trigonal ordered Cd0.375Hg0.25Zn0.375S (No. 156), under uniaxial strain of -1.5% in the [0001] direction / DFT-r2SCAN / lattice constant a: 4.038 Å / lattice constant c: 26.29 Å / density: 5.327 g/cm³ / mean distance to the nearest neighbour: 2.430 Å / shortest distance from Zn to its first shell of neighbours: 2.312 Å / longest distance from Zn to its first shell of neighbours: 2.425 Å
4H hexagonal silver / DFT-r2SCAN / lattice constant a: 2.891 Å / density: 10.34 g/cm³ [measured: a = 2.886, c = 10 Å (diffraction); Ag (phase not stated): density 10.5 g/cm³ (293 K, cubic)]
WAlGe (I4mm) / DFT-r2SCAN / lattice constant a: 3.267 Å / lattice constant c: 8.425 Å / density: 10.47 g/cm³ / mean distance to the nearest neighbour: 2.681 Å
trigonal AcRuCoO6 (No. 149) / DFT-r2SCAN / lattice constant a: 5.064 Å / lattice constant c: 5.307 Å / density: 6.804 g/cm³ / mean distance to the nearest neighbour: 1.952 Å / shortest distance from Ru to its first shell of neighbours: 1.928 Å / longest distance from Ru to its first shell of neighbours: 1.928 Å
orthorhombic CO2 (carbon dioxide) (No. 60), pressurized to 3 GPa / HSE06+D3 / lattice constant a: 4.519 Å / lattice constant b: 5.958 Å / lattice constant c: 5.539 Å / density: 1.960 g/cm³ / mean distance to the nearest neighbour: 1.160 Å / shortest distance from O to its first shell of neighbours: 1.160 Å [measured: CO2 (solid, Pa-3) at ambient pressure: density 1.56 g/cm³ (solid)]
tetragonal Rb2MoOCl5 (No. 107), +1% isotropic strain within the (110) plane / DFT-r2SCAN / lattice constant a: 7.089 Å / lattice constant c: 9.884 Å / density: 3.077 g/cm³ / mean distance to the nearest neighbour: 2.504 Å / shortest distance from Rb to its first shell of neighbours: 3.497 Å / longest distance from Rb to its first shell of neighbours: 3.593 Å
tetragonal IrCu7 (No. 123) / DFT-r2SCAN / lattice constant a: 3.643 Å / lattice constant c: 7.176 Å / density: 11.11 g/cm³ / mean distance to the nearest neighbour: 2.536 Å / shortest distance from Ir to its first shell of neighbours: 2.576 Å / longest distance from Ir to its first shell of neighbours: 2.592 Å
trigonal SnSi4C (No. 156), -1% isotropic strain within the (0001) plane / r2SCAN+rVV10 / lattice constant a: 3.370 Å / lattice constant c: 21.71 Å / density: 3.781 g/cm³ / mean distance to the nearest neighbour: 2.173 Å / shortest distance from Sn to its first shell of neighbours: 2.332 Å / longest distance from Sn to its first shell of neighbours: 2.654 Å
orthorhombic VNiSi (No. 62), under uniaxial strain of -1.2% in the [001] direction / DFT-r2SCAN / lattice constant a: 5.976 Å / lattice constant b: 3.518 Å / lattice constant c: 6.805 Å / density: 6.394 g/cm³ / mean distance to the nearest neighbour: 2.322 Å / shortest distance from Si to its first shell of neighbours: 2.237 Å [measured: VNiSi (Pnma): a = 5.956 Å (powder, Guinier X-ray diffraction, on the paper's own axes)]
orthorhombic V5Ir (No. 65), +3% isotropic strain within the (100) plane / DFT-r2SCAN / lattice constant a: 4.155 Å / lattice constant b: 12.91 Å / lattice constant c: 3.047 Å / density: 9.084 g/cm³ / mean distance to the nearest neighbour: 2.576 Å / shortest distance from V to its first shell of neighbours: 2.576 Å
tetragonal MgAl2Se4 (No. 111), P-42m-ordered / DFT-HSE06 / lattice constant a: 5.454 Å / lattice constant c: 5.946 Å / density: 3.700 g/cm³ / mean distance to the nearest neighbour: 2.431 Å
La2Pd4Pt2Al (C2/m), +2.4% uniaxial strain along [001] / DFT-r2SCAN / lattice constant a: 9.846 Å / lattice constant b: 5.710 Å / lattice constant c: 6.371 Å / density: 10.77 g/cm³ / mean distance to the nearest neighbour: 2.632 Å / shortest distance from Pt to its first shell of neighbours: 2.511 Å
tetragonal CoPt2 (No. 141), without spin polarization / DFT-r2SCAN / lattice constant a: 3.791 Å / lattice constant c: 22.88 Å / density: 18.14 g/cm³ / mean distance to the nearest neighbour: 2.627 Å
trigonal Cs2FeF6 (No. 164), FM state / DFT-PBEsol / lattice constant a: 6.080 Å / lattice constant c: 5.019 Å / density: 4.502 g/cm³ / mean distance to the nearest neighbour: 2.130 Å
orthorhombic ordered InAs0.375Sb0.625 (No. 21), under uniaxial strain of -2.4% in the [100] direction / DFT-r2SCAN / lattice constant a: 3.139 Å / lattice constant b: 8.052 Å / lattice constant c: 32.37 Å / density: 7.112 g/cm³ / mean distance to the nearest neighbour: 2.937 Å / shortest distance from As to its first shell of neighbours: 2.817 Å
rhombohedral Zr4NbCN4 (No. 160), +3.6% isotropic strain within the (0001) plane / DFT-r2SCAN / lattice constant a: 3.359 Å / lattice constant c: 38.48 Å / density: 6.965 g/cm³ / mean distance to the nearest neighbour: 2.311 Å / shortest distance from Zr to its first shell of neighbours: 2.294 Å / longest distance from Zr to its first shell of neighbours: 2.370 Å
RbAgHgTe2 (I-4m2) / DFT-HSE06 / lattice constant a: 4.622 Å / lattice constant c: 15.53 Å / density: 6.498 g/cm³ / mean distance to the nearest neighbour: 3.111 Å
tetragonal YbCo2Ga2 (No. 139), -3% isotropic strain within the (001) plane / DFT-r2SCAN (remark: doubtful) / lattice constant a: 3.897 Å / lattice constant c: 10.21 Å / density: 9.221 g/cm³ / strain normal to the (001) plane: 3.857 %
CoPdNi (Imm2), -1.6% biaxial strain in the (001) plane / DFT-PBEsol / lattice constant a: 2.548 Å / lattice constant b: 3.481 Å / lattice constant c: 7.927 Å / density: 10.58 g/cm³ / mean distance to the nearest neighbour: 2.481 Å / shortest distance from Co to its first shell of neighbours: 2.448 Å
monoclinic RuO4 (ruthenium tetroxide) (No. 15) / HSE06+D3 / lattice constant a: 9.401 Å / lattice constant b: 4.516 Å / lattice constant c: 8.626 Å / density: 3.347 g/cm³ / mean distance to the nearest neighbour: 1.670 Å / β of the conventional cell: 116.6 ° [measured: density 3.29 g/cm³ (monoclinic, 298 K)]
La2Zn5Al3 (P-4m2), at 1.5 GPa / DFT-r2SCAN / lattice constant a: 4.318 Å / lattice constant c: 10.48 Å / density: 5.828 g/cm³ / mean distance to the nearest neighbour: 2.673 Å / shortest distance from La to its first shell of neighbours: 3.280 Å / longest distance from La to its first shell of neighbours: 3.446 Å
hexagonal lithium antimonide, +1.2% isotropic strain within the (0001) plane / DFT-PBEsol / lattice constant a: 4.699 Å / lattice constant c: 8.254 Å / density: 3.001 g/cm³ / mean distance to the nearest neighbour: 2.699 Å / shortest distance from Sb to its first shell of neighbours: 2.713 Å / longest distance from Sb to its first shell of neighbours: 3.027 Å [measured: unstrained Li3Sb (α, Na3As type, P63/mmc): density 2.98 g/cm³ (X-ray density); unstrained Li3Sb (α, hexagonal, P63/mmc): a = 4.701 Å]
Ti2Co5NiAl4 (I4/mmm), +0.5% uniaxial strain along [001] / DFT-r2SCAN / lattice constant a: 4.109 Å / lattice constant c: 16.98 Å / density: 6.456 g/cm³ / mean distance to the nearest neighbour: 2.484 Å / shortest distance from Ti to its first shell of neighbours: 2.485 Å / longest distance from Ti to its first shell of neighbours: 2.506 Å
InAl2P2Sb (Cm) / DFT-r2SCAN / lattice constant a: 13.60 Å / lattice constant b: 4.129 Å / lattice constant c: 5.852 Å / density: 3.929 g/cm³ / mean distance to the nearest neighbour: 2.447 Å / β of the conventional cell: 115.0 °
rhombohedral Ga3Al4As4Sb3 (No. 160) / DFT-r2SCAN / lattice constant a: 4.155 Å / lattice constant c: 71.40 Å / density: 4.584 g/cm³ / mean distance to the nearest neighbour: 2.502 Å
orthorhombic YInRu2O7 (No. 74) / DFT-r2SCAN (remark: not the ground state) / lattice constant a: 7.058 Å / lattice constant b: 7.199 Å / lattice constant c: 10.06 Å / density: 6.725 g/cm³ / mean distance to the nearest neighbour: 2.030 Å
cubic Ti6IrPd (No. 200) / DFT-r2SCAN / lattice constant a: 5.023 Å / density: 7.675 g/cm³ / mean distance to the nearest neighbour: 2.568 Å
orthorhombic InAu2Bi (No. 59) / DFT-r2SCAN / lattice constant a: 4.395 Å / lattice constant b: 5.567 Å / lattice constant c: 7.873 Å / density: 12.38 g/cm³ / mean distance to the nearest neighbour: 2.838 Å
monoclinic La6As3PSe2 (No. 12) / DFT-r2SCAN / lattice constant a: 18.93 Å / lattice constant b: 4.344 Å / lattice constant c: 8.700 Å / density: 5.945 g/cm³ / mean distance to the nearest neighbour: 3.040 Å / β of the conventional cell: 103.2 °
triclinic C4H10O (No. 1) / rVV10 (remark: doubtful) / lattice constant a: 4.988 Å / lattice constant b: 5.442 Å / lattice constant c: 8.727 Å [measured: a = 5.101, b = 5.531, c = 9.032 Å (110 K, powder X-ray diffraction, on the paper's own axes)]
orthorhombic Sc2TaCo (No. 44), -1% isotropic strain within the (010) plane / DFT-r2SCAN / lattice constant a: 3.183 Å / lattice constant b: 4.762 Å / lattice constant c: 9.445 Å / density: 7.652 g/cm³ / mean distance to the nearest neighbour: 2.592 Å / shortest distance from Co to its first shell of neighbours: 2.428 Å
hexagonal Ru9Pt (No. 187), pressurized to 5 GPa / DFT-r2SCAN / lattice constant a: 2.701 Å / lattice constant c: 21.42 Å / density: 13.55 g/cm³ / mean distance to the nearest neighbour: 2.620 Å / shortest distance from Pt to its first shell of neighbours: 2.701 Å / longest distance from Pt to its first shell of neighbours: 2.760 Å